Simulation summary

Y3Se2S2 (C2/m, #12) by r2SCAN meta-GGA => atomic volume 26.1 Å³ per atom
Ti3O (P-31c, #163) by r2SCAN meta-GGA => atomic volume 13.5 Å³ per atom [experimental value: volume 13.72 Å³/atom (diffraction)]
Ag2HgSiSe4 (I-42m, #121) by r2SCANh => atomic volume 25.8 Å³ per atom
TaGa (P4/mmm) by r2SCAN meta-GGA => atomic volume 16.3 Å³ per atom
Ba5Bi3O (I4/mcm) by r2SCAN+rVV10 => atomic volume 38.3 Å³ per atom
BaMg3TiN4 (Cm, #8) by r2SCANh => atomic volume 13.8 Å³ per atom
ThZr2Co9 (R-3m, #166) by r2SCAN meta-GGA => atomic volume 14.0 Å³ per atom
4H-BaSrMn2O6 by r2SCAN+U => atomic volume 12.2 Å³ per atom